{"compound": "AgNCO", "space_group": "P2₁/m", "system": "-4.5% strain along the [100] axis, no transverse cell relaxation", "experimental value": "unstrained AgNCO (P21/m): highest zone-centre phonon 2152 cm⁻¹ (powder, FT-IR absorption)", "method": "rVV10", "remark": "without LO-TO splitting", "top zone-centre optical mode [cm^-1]": 2167}
{"compound": "RbLiZnF₆", "space_group": "P312", "system": "keeping the RbLiHgF₆ lattice", "method": "HSE06", "remark": "without LO-TO splitting", "top zone-centre optical mode [cm^-1]": 447}
{"compound": "h-BN", "system": "under +3% shear between [11̄00] and [0001]", "experimental value": "unstrained BN (hexagonal, AA' stacking, P63/mmc): highest zone-centre phonon 1366 cm⁻¹ (Raman spectroscopy)", "method": "rVV10", "remark": "doubtful: the differences between the cells may be largely numerical noise or rounding; without LO-TO splitting", "top zone-centre optical mode [cm^-1]": 1325}
{"compound": "Pt₃Rh", "space_group": "Pm3̄m", "method": "PET-OMAD-S (machine-learned potential)", "remark": "without LO-TO splitting", "top zone-centre optical mode [cm^-1]": 213}
{"compound": "NaInSnF₆", "space_group": "P312", "system": "+1% isotropic strain within the (0001) plane", "method": "r2SCAN", "remark": "without LO-TO splitting", "top zone-centre optical mode [cm^-1]": 543}
{"compound": "18R-ZnS", "experimental value": "ZnS (F-43m): highest zone-centre phonon 278 cm⁻¹ (at 16 K, by Raman scattering)", "method": "PBEsol", "remark": "without LO-TO splitting", "top zone-centre optical mode [cm^-1]": 338}
{"compound": "Cd₆S₅Te", "space_group": "Cm", "method": "Stillinger-Weber (force field)", "remark": "without LO-TO splitting", "top zone-centre optical mode [cm^-1]": 374}
{"compound": "SnBi2Te4", "space_group": "R-3m", "experimental value": "highest zone-centre phonon 131 cm⁻¹ (single crystal, Raman at 514 nm)", "method": "GFN1-xTB (tight binding)", "remark": "without LO-TO splitting", "top zone-centre optical mode [cm^-1]": 201}
{"compound": "BeCd2O3", "space_group": "Imm2", "system": "-2.4% biaxial strain in the (001) plane", "method": "PBEsol", "remark": "without LO-TO splitting", "top zone-centre optical mode [cm^-1]": 756}
{"compound": "Cs2NaIrCl6", "space_group": "Fm-3m", "system": "+1.6% uniaxial strain along [110]", "method": "r2SCAN", "remark": "without LO-TO splitting", "top zone-centre optical mode [cm^-1]": 325}
{"compound": "Ni₂AgGa₂", "space_group": "P3̄m1", "system": "keeping the Pt₂AgGa₂ lattice", "method": "HSE06", "remark": "without LO-TO splitting", "top zone-centre optical mode [cm^-1]": 161}
{"compound": "Ca₂Pt₅AuAl₄", "space_group": "Cmmm", "system": "ε_[001] = +1.5%, uniaxial", "method": "HSE06", "remark": "without LO-TO splitting", "top zone-centre optical mode [cm^-1]": 408}
{"compound": "ZrN", "space_group": "P6̄2m", "system": "+1.2% isotropic strain within the (0001) plane", "method": "PBEsol", "remark": "without LO-TO splitting", "top zone-centre optical mode [cm^-1]": 652}
{"compound": "Mn2CoZn", "space_group": "P4mm", "system": "at 5 GPa", "method": "PET-OMat-S (machine-learned potential)", "remark": "without LO-TO splitting", "top zone-centre optical mode [cm^-1]": 270}
{"compound": "H₂HgF₄", "space_group": "C2/m", "method": "HSE06+D3", "remark": "doubtful: two programs disagree under rVV10; without LO-TO splitting", "top zone-centre optical mode [cm^-1]": 2656}
{"compound": "CGe₃Si₆", "space_group": "Imm2", "method": "PBEsol", "remark": "without LO-TO splitting", "top zone-centre optical mode [cm^-1]": 519}
{"compound": "VSi", "space_group": "P213", "method": "MACE-MPA-0 (machine-learned potential)", "remark": "without LO-TO splitting", "top zone-centre optical mode [cm^-1]": 413}
{"compound": "ordered Mg₀.₆Zn₀.₄O", "space_group": "R3̄m", "system": "at 6 GPa", "method": "PBEsol", "remark": "without LO-TO splitting", "top zone-centre optical mode [cm^-1]": 671}
{"compound": "B19 TiAu", "system": "-3% isotropic strain within the (100) plane", "method": "EAM (force field)", "remark": "without LO-TO splitting", "top zone-centre optical mode [cm^-1]": 231}
{"compound": "Ni₃InAl₂", "space_group": "P4/mmm", "method": "PBEsol", "remark": "without LO-TO splitting", "top zone-centre optical mode [cm^-1]": 352}
{"compound": "SrNa2SiTe4", "space_group": "I-42m", "method": "PBEsol", "remark": "without LO-TO splitting", "top zone-centre optical mode [cm^-1]": 343}
{"compound": "Mg₂CdAu₃Zn₂", "space_group": "Immm", "method": "r2SCAN", "remark": "without LO-TO splitting", "top zone-centre optical mode [cm^-1]": 238}
{"compound": "Ga₄PAs₂Sb", "space_group": "P4̄2m", "method": "PET-OMAD-S (machine-learned potential)", "remark": "without LO-TO splitting", "top zone-centre optical mode [cm^-1]": 322}
{"compound": "Ba₃V₂O₈", "space_group": "R3̄m", "system": "ε_[11̄00] = -0.75%, uniaxial", "method": "r2SCAN", "remark": "without LO-TO splitting", "top zone-centre optical mode [cm^-1]": 872}
{"compound": "CuNiSn", "space_group": "P4₂/mmc", "method": "PBEsol", "remark": "without LO-TO splitting", "top zone-centre optical mode [cm^-1]": 282}
{"compound": "AlB2N3", "space_group": "P-4m2", "system": "+1% biaxial strain in the (001) plane", "method": "PBEsol", "remark": "without LO-TO splitting", "top zone-centre optical mode [cm^-1]": 1135}
{"compound": "SnSi₂CGe₂", "space_group": "Imm2", "method": "optB88-vdW", "remark": "without LO-TO splitting", "top zone-centre optical mode [cm^-1]": 502}
{"compound": "Ca₂In₂S₅", "space_group": "P3̄m1", "system": "+1.6% isotropic strain within the (0001) plane", "method": "rVV10", "remark": "without LO-TO splitting", "top zone-centre optical mode [cm^-1]": 384}
{"compound": "WO3", "space_group": "P4/nmm", "system": "+4.5% shear strain between [001] and [110]", "method": "optB88-vdW", "remark": "without LO-TO splitting", "top zone-centre optical mode [cm^-1]": 984}
{"compound": "Cd2GeSiN4", "space_group": "I-4", "method": "LDA", "remark": "without LO-TO splitting", "top zone-centre optical mode [cm^-1]": 844}
{"compound": "RuPt", "space_group": "P4/mmm", "system": "under +6.75% shear between [100] and [001]", "method": "vdW-DF-cx", "remark": "without LO-TO splitting", "top zone-centre optical mode [cm^-1]": 235}
{"compound": "Mg₂Hg₂ZnS₅", "space_group": "R3m", "system": "-0.75% isotropic strain within the (112̄0) plane", "method": "r2SCAN", "remark": "without LO-TO splitting", "top zone-centre optical mode [cm^-1]": 398}